Simulation summary

Compound; Symmetry; Case; lab value; Theory; Remark; Result
NbGe2; P3212; Mn substituting for Nb, 1 in 9; -; hybrid DFT (HSE06); doubtful: it includes the strain energy of another functional's geometry; energy of substitution 2.1 eV
CdInSbS; R3m; (11-20) face, d_slab = 6.6 Å; -; DFT (r2SCAN); -; conduction band minimum below the vacuum level 3.9 eV
Ti-Pt-Al compound Ti2PtAl3; P63/mmc; (10-10) face, d_slab = 4.5 Å; -; DFT (PBEsol); -; "density of states within about 0.2 eV of the Fermi energy 1.066 states/eV per atom; near-E_F spin polarization 11.35 %; largest local magnetic moment (spin contribution) 0.624 μB"
LaAlO3; Imma; -; LaAlO3 (Pm-3m): volume 11.08 Å³/atom (diffraction); DFT (r2SCAN); -; average volume per atom 11 Å³ per atom